HISS gives the (110) surface of MoIr2Al [P4/mmm] (8.0 Å film) a calculated energy band gap of 0.0 eV.

LAK predicts that the In$_{i}^{0}$ defect in RaIn$_2$P$_2$ [P6$_3$/mmc, #194] (30-atom host supercell) (remark: doubtful) has a net spin magnetisation per cell of 0.370 μB and a largest local magnetic moment (spin contribution) of 0.010 μB.

DFT-PBEsol gives Hf$_5$ZrV$_2$N$_8$ [P4mm, #99] an a-axis length of 3.137 Å and a lattice parameter c of 17.66 Å.

hybrid DFT (HSE06) predicts that the (001) surface of CrCu8 [I4/mmm] (5.4 Å film) (remark: doubtful: it includes the strain energy of another functional's geometry) has a surface energy σ of 1.4 J m-2.

hybrid DFT (HSE06) predicts that the Cl$_{Te}$ defect (site 2 of 4) in Cd$_3$Hg$_3$S$_2$Te$_4$ [Pm, #6] (site fraction 1/8) has a calculated largest eigenvalue gap in the neighborhood of the Fermi level of 0.311 eV and a calculated E$_{gap}$ (HOMO-LUMO) of 0.000 eV.

r²SCAN+D3(BJ) predicts that 2H-niobium(IV) selenide [P6$_3$/mmc, #194] has an a-axis length of 3.460 Å and a lattice parameter c of 12.56 Å. When NbSe2 (P63/mmc) is measured, a = 3.44 Å.

DFT-PBEsol gives the (001) surface of LiO [Pnma] (9.2 Å film) a calculated minimum vertical band gap of 2.473 eV. Experimentally, bulk LiO (P63/mmc) has an optical gap of 3.0 eV (powder, 295 K, UV/Vis diffuse reflectance).

WC predicts that a neutral O vacancy (site 7 of 8) in MgFe2P2O8 [P1] (26-atom cell, from the pure elements) (remark: doubtful: it includes the strain energy of another functional's geometry) has an E$_f$ of 4.4 eV.

PET-OMat-S (machine-learned potential) gives a (1 0 0)-oriented surface of Fe$_4$Co$_4$Ni$_5$ [I4/m, #87] (4.5 Å thick) a surface energy σ of 2.6 J m-2.

DFT (r2SCAN) predicts that the (001) surface of In2VO5 [Cmcm] (15.4 Å film) has a largest local magnetic moment (spin contribution) of 0.873 μB.

SevenNet-l3i5 (machine-learned potential) predicts that a (11$\bar{2}$0)-oriented surface of InTeS$_2$ [R$\bar{3}$m, #166] (5.7 Å thick) has a surface energy σ of 0.2 J m-2.

DFT-PBEsol gives Nb substituting for Ti (14-fold site) in Ti3Co4Zn [R-3m] (1 in 12) a substitutional energy of 0.8 eV.

HSE06+D3(BJ) gives a sheet of Nb2Sn3S10 [C2/m] (2 layers) a calculated minimum vertical band gap of 0.609 eV.

DFT (r2SCAN) gives the (100) surface of ThOsSi3 [I4mm] (10.5 Å film) a near-Fermi-level density of states (DOS, window half-width ≈ 0.2 eV) of 0.374 states/eV per atom.

DFT-PBEsol gives the (110) surface of Zr4VCN4 [I4mm] (4.5 Å film) a near-Fermi-level density of states (DOS, window half-width ≈ 0.2 eV) of 0.559 states/eV per atom and a largest local magnetic moment (spin contribution) of 0.000 μB.

MACE-MPA-0 (machine-learned potential) predicts that HfTi3Mo2C4N2 [C2] has an incompressibility of 270 GPa.

hybrid DFT (HSE06) predicts that Al substituting for Si (site 1 of 4) in SnSi4Ge5 [R3m] (1 in 16) has a near-Fermi-level density of states (DOS, window half-width ≈ 0.4 eV) of 0.074 states/eV per atom.

hybrid DFT (HSE06) predicts that the Vac$_{Sc}^{0}$ defect (8-fold site) in Sc$_4$BiAs$_2$ [P2$_1$/m, #11] (28-atom supercell, elemental reference states) (remark: doubtful: it includes the strain energy of another functional's geometry) has an E$_f$ of 2.3 eV.

r²SCAN+rVV10 predicts that Mo substituting for Cu in chalcopyrite CuGaTe2 [I-42d] (1 in 16) has a calculated largest eigenvalue gap in the neighborhood of the Fermi level of 0.592 eV and a calculated E$_{gap}$ (HOMO-LUMO) of 0.000 eV. When undoped CuGaTe2 (chalcopyrite, I-42d) is measured, the band gap is 1.24 eV (direct).

hybrid DFT (HSE06) gives the Si$_{As}$ defect in ordered InAs$_{0.5}$Sb$_{0.5}$ [P4/nmm, #129] (site fraction 1/8) (remark: doubtful) a substitutional energy of 0.9 eV.

AM05 gives the Vac$_{Zr}^{0}$ defect in Pb$_2$ZrTiO$_6$ (lead zirconate titanate 50/50) [Cm, #8] (40-atom supercell, elemental reference states) (remark: doubtful: it includes the strain energy of another functional's geometry) an E$_f$ of 13.6 eV.

SG4 gives a (0 1 0)-oriented surface of Sc$_6$ZnAl$_5$ [Cmmm, #65] (14.2 Å thick) a workfunction of 3.7 eV.

rigid-ion Morse (force field) gives Rh2O3(II)-type iron sesquioxide [Pbcn, #60] a V/N of 9 Å³/atom. Measurements on Fe2O3 (R-3c) find a volume of 10.04 Å³/atom (diffraction).

DFT (r2SCAN) predicts that the Y$_{Mg}$ defect in chalcopyrite magnesium silicon diphosphide [I$\bar{4}$2d, #122] (site fraction 1/10) has a substitutional energy of 0.4 eV.

r²SCAN+SOC predicts that a (0 1 0)-oriented surface of NbW$_2$Mo [Immm, #71] (9.0 Å thick) has a surface energy σ of 3.1 J m-2.

DFT-PBEsol gives the H$_{i}^{0}$ defect in FeCo$_6$Ge [P$\bar{6}$m2, #187] (24-atom host supercell) a near-Fermi-level density of states (DOS, window half-width ≈ 0.4 eV) of 1.200 states/eV per atom, a degree of spin polarisation around E$_F$ of -37.19 %, a net spin magnetisation per cell of 29.91 μB and a largest local magnetic moment (spin contribution) of 2.438 μB.

r²SCAN+D4 gives the O$_{F}$ defect (site 1 of 3) in MgAu$_2$F$_8$ [C2/m, #12] (site fraction 1/24) (remark: doubtful: it includes the strain energy of another functional's geometry) a substitutional energy of 2.9 eV.

M11-L predicts that the B$_{As}^{0}$ defect (site 7 of 8) in Ga$_6$AlBAs$_8$ [Pm, #6] (32-atom host supercell) has a calculated largest eigenvalue gap in the neighborhood of the Fermi level of 0.425 eV and a calculated E$_{gap}$ (HOMO-LUMO) of 0.000 eV.

DFT (r2SCAN) predicts that a (0 1 0)-oriented surface of Y$_6$AsSb$_5$ [C2/m, #12] (6.4 Å thick) has a surface energy σ of 1.2 J m-2.

r²SCAN+SOC gives the Sb$_{S}$ defect (site 3 of 3) in Hg$_5$ZnS$_3$Se$_3$ [P3m1, #156] (site fraction 1/9) (remark: doubtful: it includes the strain energy of another functional's geometry) a substitutional energy of 1.9 eV.

hybrid DFT (HSE06) predicts that a (1 0 0)-oriented surface of ordered GaP$_{0.8}$As$_{0.2}$ [I$\bar{4}$m2, #119] (5.8 Å thick) has an electron affinity (EA) of 4.7 eV.

MACE-MPA-0 (machine-learned potential) gives Pt$_4$Pd$_3$ [Immm, #71] (remark: without LO-TO splitting) an ω$_{max}$(Γ) of 189 cm⁻¹.